First-principles data

DFT-PBEsol gives In substituting for Ge (In_Ge) (site 5 of 5) in Ge5Si7 (space group P1) (substituted fraction x = 1/10) a unit cell dimension a of 3.929 Å, a b lattice parameter of 6.811 Å, a unit cell dimension c of 10.46 Å, an average distance from the impurity site to the 4 nearest atoms of 2.525 Å and a volume change per atom of 1.863 %.
DFT-PBEsol gives LaRh2InSb (space group I4mm) a unit cell dimension a of 4.381 Å, a unit cell dimension c of 11.21 Å, a density ρ of 8.974 g cm⁻³, an average nearest-neighbor distance of 2.738 Å and a minimum atomic pair distance r_min of 2.559 Å.
DFT-PBE predicts that MoCoSi (space group F-43m) has a unit cell dimension a of 5.545 Å, a density ρ of 7.127 g cm⁻³, an average nearest-neighbor distance of 2.401 Å and an average distance from Mo to its 4 nearest neighbors of 2.401 Å.
DFT-PBEsol gives In4GaP2As3 (space group R3m) a unit cell dimension a of 4.187 Å and a unit cell dimension c of 51.41 Å.
DFT-PBE gives ordered W0.5Mo0.5Al3 (space group P-1) a unit cell dimension a of 3.683 Å, a b lattice parameter of 4.969 Å, a unit cell dimension c of 7.508 Å, a density ρ of 6.008 g cm⁻³, an average nearest-neighbor distance of 2.709 Å and an average distance from W to its 12 nearest neighbors of 2.790 Å.
DFT-PBE gives B substituting for Si (B_Si) in MgHfSi2O7 (space group C2) (substituted fraction x = 1/6) a unit cell dimension a of 6.513 Å, a b lattice parameter of 8.499 Å, a unit cell dimension c of 4.725 Å, an average distance from the impurity site to the 4 nearest atoms of 1.488 Å and a volume change per atom of -1.869 %.
DFT-r2SCAN predicts that N substituting for C (site 2 of 3) in Sn2Si4C3Ge3 (space group P3m1) (16.7% N) has a unit cell dimension a of 3.679 Å, a unit cell dimension c of 18.07 Å, an average distance from the dopant site to its nearest neighbor of 1.816 Å and a volume change per atom of 0.714 %.
DFT-PBE predicts that Nb substituting for Mo (Nb_Mo) in MoGeSi (space group I4mm) (substituted fraction x = 1/9) has a unit cell dimension a of 3.284 Å, a unit cell dimension c of 8.123 Å, an average distance from the impurity site to the 10 nearest atoms of 2.700 Å and a volume change per atom of 0.892 %.
DFT-r2SCAN gives Au3Mg2 (space group P-3m1) a unit cell dimension a of 4.507 Å and a unit cell dimension c of 5.668 Å.
DFT-PBE predicts that Bi substituting for Ti in Zr2TiSiO8 (space group I-4m2) (1 in 4) has a unit cell dimension a of 6.781 Å, a unit cell dimension c of 6.296 Å, an average distance from the impurity site to the 4 nearest atoms of 2.110 Å and a volume change per atom of 1.479 %.
DFT-r2SCAN gives Ag substituting for Au (Ag_Au) in aurostibite (gold diantimonide) (substituted fraction x = 1/8) a unit cell dimension a of 6.740 Å, an average distance from the impurity site to the 6 nearest atoms of 2.814 Å and a volume change per atom of 0.161 %.
rVV10 gives Cu3Co3S4Se2 (space group P3m1) a unit cell dimension a of 3.688 Å and a unit cell dimension c of 17.43 Å.
DFT-PBE gives WAl5 (space group P6_322) a unit cell dimension a of 4.909 Å, a unit cell dimension c of 8.890 Å, a density ρ of 5.705 g cm⁻³, an average nearest-neighbor distance of 2.756 Å and a minimum atomic pair distance r_min of 2.753 Å. Measurements on WAl5 (δ, hexagonal MoAl5-type) find a density of 5.71 g/cm³ (X-ray).
DFT-PBEsol gives VPtNi (space group Pmmm) a unit cell dimension a of 2.656 Å, a b lattice parameter of 3.591 Å, a unit cell dimension c of 7.969 Å, a density ρ of 13.31 g cm⁻³, an average nearest-neighbor distance of 2.539 Å and a minimum atomic pair distance r_min of 2.436 Å.
DFT-r2SCAN predicts that Hf substituting for Zr (Hf_Zr) in cubic Laves phase ZrV2 (substituted fraction x = 1/8) has a unit cell dimension a of 7.333 Å, an average distance from the impurity site to the 16 nearest atoms of 3.047 Å and a volume change per atom of -0.174 %.
DFT-PBEsol predicts that ordered Al0.25Ga0.75P (space group P-43m) has a unit cell dimension a of 5.446 Å, a density ρ of 3.702 g cm⁻³, an average nearest-neighbor distance of 2.358 Å and an average distance from P to its 4 nearest neighbors of 2.358 Å.
DFT-PBE predicts that I substituting for Te (I_Te) (3-fold site) in a sheet of GeBi2Te4 (substituted fraction x = 1/16) has a unit cell dimension a of 4.405 Å, a separation of the outermost nuclei along the surface normal of 11.13 Å, an average distance from the impurity site to the 3 nearest atoms of 3.294 Å and a relative change in area per atom of 1.892 %.
DFT-PBEsol gives N substituting for C (N_C) (next to 4 Si) in ordered Sn0.2Si0.8C (space group I-4) (substituted fraction x = 1/20) a unit cell dimension a of 7.068 Å, a unit cell dimension c of 4.489 Å, an average distance from the impurity site to the 4 nearest atoms of 1.939 Å and a volume change per atom of -0.513 %.
DFT-PBEsol gives S substituting for Sb in InAl3Sb2As2 (space group C2) (1 in 8) a unit cell dimension a of 13.19 Å, a b lattice parameter of 6.005 Å, a unit cell dimension c of 6.004 Å, an average distance from the impurity site to the 4 nearest atoms of 2.525 Å and a volume change per atom of -1.665 %.
DFT-PBE predicts that Zn substituting for Bi (Zn_Bi) in LiBiSn2O6 (space group R3) (substituted fraction x = 1/4) has a unit cell dimension a of 5.469 Å, a unit cell dimension c of 15.45 Å, an average distance from the impurity site to the 3 nearest atoms of 2.026 Å and a volume change per atom of -5.323 %.
DFT-PBE gives Cu2Cd5 (space group P63/mmc) a unit cell dimension a of 8.349 Å and a unit cell dimension c of 8.795 Å.
rev-vdW-DF2 gives PbI2 (space group Cmce) a unit cell dimension a of 4.611 Å, a b lattice parameter of 7.801 Å, a unit cell dimension c of 14.43 Å, a density ρ of 5.899 g cm⁻³, an average nearest-neighbor distance of 3.244 Å and an average interlayer distance d of 7.215 Å. As measured, PbI2 (hexagonal, layered, P-3m1) has a density of 6.2 g/cm³.
DFT-PBEsol gives As substituting for P (As_P) in SrZn2P2 (space group P-3m1) (substituted fraction x = 1/12) a unit cell dimension a of 4.055 Å, a unit cell dimension c of 7.022 Å, an average distance from the impurity site to the 4 nearest atoms of 2.523 Å and a volume change per atom of 0.815 %.
DFT-PBEsol predicts that NbN (space group Fm-3m) has a unit cell dimension a of 4.380 Å, a density ρ of 8.453 g cm⁻³, an average nearest-neighbor distance of 2.190 Å and an average distance from N to its 6 nearest neighbors of 2.190 Å. Measurements on NbN (Fm-3m) find a = 4.391 Å (experiment quoted from Brauer) and a density of 8.47 g/cm³ (cubic, 298 K).
DFT-PBE gives C substituting for N (C_N) in delta-hafnium mononitride (substituted fraction x = 1/16) a unit cell dimension a of 4.555 Å, an average distance from the impurity site to the 6 nearest atoms of 2.256 Å and a volume change per atom of 0.446 %.
rVV10 predicts that SnSb2Te4 (space group R-3m) has a unit cell dimension a of 4.440 Å, a unit cell dimension c of 41.89 Å, a density ρ of 6.079 g cm⁻³, an average nearest-neighbor distance of 3.125 Å and an average interlayer distance d of 13.96 Å. Experimentally, it has a = 4.31, c = 41.7 Å (hR7, electron diffraction) and a density of 6.493 g/cm³ (trigonal, calculated from lattice parameters).
DFT-PBEsol predicts that YSc2AlN4 (space group I4/mmm) has a unit cell dimension a of 4.565 Å, a unit cell dimension c of 8.770 Å, a density ρ of 4.757 g cm⁻³, an average nearest-neighbor distance of 2.140 Å and an average distance from Al to its 6 nearest neighbors of 2.196 Å.
DFT-PBEsol predicts that Ag substituting for Ni (Ag_Ni) in CoPdNi (space group P3m1) (with 11.1% silver) has a unit cell dimension a of 2.605 Å, a unit cell dimension c of 6.243 Å, an average distance from the impurity site to the 12 nearest atoms of 2.635 Å and a volume change per atom of 1.972 %.
DFT-PBE gives HfSi (hafnium monosilicide) (space group P6_3/mmc) a unit cell dimension a of 3.737 Å, a unit cell dimension c of 6.649 Å, a density ρ of 8.532 g cm⁻³, an average nearest-neighbor distance of 2.724 Å and a minimum atomic pair distance r_min of 2.724 Å. As measured, HfSi (FeB type, Pnma) has a density of 10.27 g/cm³.
DFT-PBEsol predicts that LiGa3 (space group Pm-3m) has a unit cell dimension a of 3.994 Å, a density ρ of 5.635 g cm⁻³, an average nearest-neighbor distance of 2.824 Å and a minimum atomic pair distance r_min of 2.824 Å.
DFT-r2SCAN gives ordered Zr0.5Ti0.5Si (space group Pmn2_1) a unit cell dimension a of 3.715 Å, a b lattice parameter of 6.754 Å and a unit cell dimension c of 5.173 Å.
DFT-r2SCAN gives coloradoite (mercuric telluride) a unit cell dimension a of 6.575 Å. Experimentally, it has a = 6.461 Å (zinc-blende).